DFT results

KF (Fm$\bar{3}$m, cubic), at 12 GPa by B3LYP => theoretical electronic band gap 9.8 eV [lab value: KF (Fm-3m) at ambient pressure: band gap = 10.8 eV]
MoFeCa$_{2}$As$_{4}$ (P$\bar{4}$m2, tetragonal), at 6 GPa by PBE => DOS near E$_{F}$ (about ±0.2 eV) 0.416 states/eV per atom, degree of spin polarisation around E$_{F}$ 13.90 %, maximum spin magnetic moment on a single atom 2.160 μB
L12 Pt3Sn (Pm-3m) by r2SCAN => average volume per atom 16 Å³ per atom [lab value: volume = 16.00 Å³/atom (diffraction)]
zinc-blende AlP (F-43m), -1% biaxial strain in the (110) plane by GFN1-xTB (tight binding) => average volume per atom 21 Å³ per atom
Co$_{7}$Pd (Fmmm, orthorhombic) by r2SCAN => magnetization M 1.7 Bohr magnetons per atom
FeNiO3 (R-3), +1% biaxial strain in the (10-10) plane by PET-OMat-S (machine-learned potential) => average volume per atom 10 Å³ per atom
Sc$_{2}$Ge$_{2}$Te$_{5}$ (P$\bar{3}$m1, trigonal) by rVV10 => lowest zone-center optical phonon frequency (negative if imaginary) -28.03 cm^-1
Ti$_{2}$PbSrO$_{6}$ (P4/mmm, tetragonal), -0.75% biaxial strain in the (001) plane by r2SCAN => E$_{strained}$ − E$_{unstrained}$ 1.693 meV atom⁻¹, mean in-plane stress σ$_{∥}$ (positive = tensile) -2.873 GPa